## strontium cobalt phosphide SrCo2P2 (I4/mmm)
PET-OMat-S (machine-learned potential) results
volume per atom: 16.6 Å³ per atom
expt.: volume = 16.71 Å³/atom (diffraction)

## NbCoPb intermetallic (F-43m)
GGA-PBEsol results
remark: doubtful
directional harmonic mean hole mass ⟨1/mh*⟩⁻¹: 1.291 m₀

## InTe (P63/mmc), sheet, 2 layers
PBE+D3(BJ) results
CBM effective mass: 0.32 m₀

## Ge1 N2 O1 Si1 (Cm), bismuth substitutional on germanium, doped with 25% bismuth
HSE06@PBE results
calculated max. energy gap near EF: 2.561 eV
calculated electronic gap between occupied and empty levels: 1.126 eV
net spin magnetization integrated over the cell: 1 μ_B
maximum atom-resolved spin moment: 0.186 μ_B

## CoAu intermetallic (P4/mmm)
GGA-PBEsol results
volume per atom: 13.8 Å³ per atom

## molybdenum ditelluride, two-dimensional crystal
RPBE results
work function φ: 4.43 eV

## Pb3 S1 Se1 Te1 (P3m1), gold substitutional on lead (next to 3 S and 3 Se), on 1 of 12 sublattice sites
PW91 results
calculated max. energy gap near EF: 0.302 eV
calculated electronic gap between occupied and empty levels: 0.000 eV

## (1 1 0) monoclinic indium germanate surface, 5.2 Å thick film
GGA-PBEsol results
ionisation energy: 7.47 eV